{"formula": "Cu₃VSeS₃", "sg": "R3m, No. 160", "case": "ε_biax = +2.25% in the (0001) plane, all other strains zero", "xc": "r2SCAN", "nearest-neighbor distance averaged over all atoms [angstrom]": 2.252, "shortest Cu nearest-neighbour distance [angstrom]": 2.288, "maximum first-shell Cu–neighbour separation r_max [angstrom]": 2.777}
{"formula": "LuAlHfO₅", "sg": "Amm2, No. 38", "case": "at a pressure of 6 GPa", "xc": "optB88-vdW", "volume [Å^3/atom]": 12.9}
{"formula": "In₂GaP₃", "sg": "P3m1, No. 156", "case": "ε_biax = +1% in the (0001) plane", "xc": "GLLB-SC", "calculated band gap [eV]": 1.24}
{"formula": "WTeO6", "sg": "Pmma", "xc": "r2SCAN", "ΔEf [eV per atom]": -1.53}
{"formula": "cubic perovskite PbSnO3", "sg": "Pm-3m", "measured": "PbSnO3 (Fd-3m): volume 15.39 Å³/atom (diffraction)", "xc": "CHGNet 0.3.0 (machine-learned potential)", "volume [Å^3/atom]": 14.1}
{"formula": "Ag₅CuIn₂", "sg": "Pmm2, No. 25", "case": "uniaxial strain ∥ [010]: +2%", "xc": "PET-OMAD-S (machine-learned potential)", "strain energy [meV per atom]": 0.868, "applied uniaxial stress (σ > 0 for tension) [GPa]": 0.845}
{"formula": "KYHf₂O₆", "sg": "P4/mmm, No. 123", "xc": "r2SCAN", "a-axis length [angstrom]": 4.044, "cell parameter along the c axis [angstrom]": 8.164, "density [g cm⁻³]": 7.227, "nearest-neighbor distance averaged over all atoms [angstrom]": 2.184}
{"formula": "NaLaSbI", "sg": "P4/mmm, No. 123", "xc": "PBE", "lowest zone-centre optic mode frequency (negative when imaginary) [cm-1]": 25.41}
{"formula": "ZrMoMn₂Ru₄", "sg": "R3̄m, No. 166", "xc": "PET-OMat-S (machine-learned potential)", "ΔEf [eV per atom]": -0.10}
{"formula": "GaSe", "case": "sheet, -1.5% uniaxial strain in its plane, at right angles to a shortest lattice vector", "xc": "PBE", "conduction band minimum below the vacuum level [eV]": 3.89}
{"formula": "La₅YO₉", "sg": "Cm, No. 8", "case": "ε_biax = -3.6% in the (010) plane", "xc": "PBEsol", "volume [Å^3/atom]": 15.0}
{"formula": "orthorhombic CrVO₄", "measured": "band gap 2.62 eV (orthorhombic CrVO4-type (phase III), powder, 300 K, optical absorption)", "xc": "PBE", "calculated band gap [eV]": 0.60}
{"formula": "GeCr2O4", "sg": "Fd-3m", "xc": "r2SCAN", "remark": "not the ground state", "maximum local spin moment [Bohr magnetons]": 2.501}
{"formula": "layered LiCoO₂", "sg": "R3̄m, No. 166", "case": "ε_biax = -1% in the (112̄0) plane", "measured": "unstrained LiCoO2 (R-3m): volume 8.06 Å³/atom (diffraction)", "xc": "PET-MAD-S 1.6 (machine-learned potential)", "volume [Å^3/atom]": 7.9}
{"formula": "SnSi3O8", "sg": "Pmm2", "xc": "rigid-ion Morse (force field)", "volume [Å^3/atom]": 9.2}
{"formula": "PbSnO₂", "sg": "P4mm, No. 99", "case": "uniaxial strain ∥ [110]: +1.5%", "xc": "r2SCAN", "conduction-band effective mass [m_0]": 0.29}
{"formula": "MnGa₄", "sg": "Im3̄m, No. 229", "xc": "SevenNet-0 (machine-learned potential)", "ΔEf [eV per atom]": -0.18}
{"formula": "MgCl₂", "case": "2D sheet, using the MgBr₂ cell parameters", "xc": "AM05", "calculated smallest direct gap [eV]": 5.722}
{"formula": "K₁₀N₃I", "sg": "P6̄m2, No. 187", "xc": "PET-OMAD-S (machine-learned potential)", "ΔEf [eV per atom]": 0.17}
{"formula": "Rb₂CdHfS₄", "sg": "P6̄m2, No. 187", "xc": "PET-OMat-S (machine-learned potential)", "elastic stiffness c11 [GPa]": 41.26, "elastic stiffness c12 [GPa]": 42.46, "elastic stiffness c13 [GPa]": 7.68, "elastic stiffness c33 [GPa]": 15.16, "elastic stiffness c44 [GPa]": 4.60}
{"formula": "YLuAl₆O₁₂", "sg": "P1, No. 1", "xc": "r2SCAN", "calculated band gap [eV]": 4.76}
{"formula": "Al2AsSb", "sg": "P-4m2", "case": "-1% uniaxial strain along [100]", "xc": "GW (G0W0@PBEsol)", "calculated band gap [eV]": 1.23}
{"formula": "CaZnAsI", "sg": "Pmm2, No. 25", "case": "using the SrZnAsI cell parameters", "xc": "PBEsol", "calculated band gap [eV]": 1.23}
{"formula": "CaF₂", "sg": "Pnnm, No. 58", "measured": "CaF2 (Fm-3m): volume 13.59 Å³/atom (298 K, diffraction)", "xc": "PBE", "volume [Å^3/atom]": 16.5}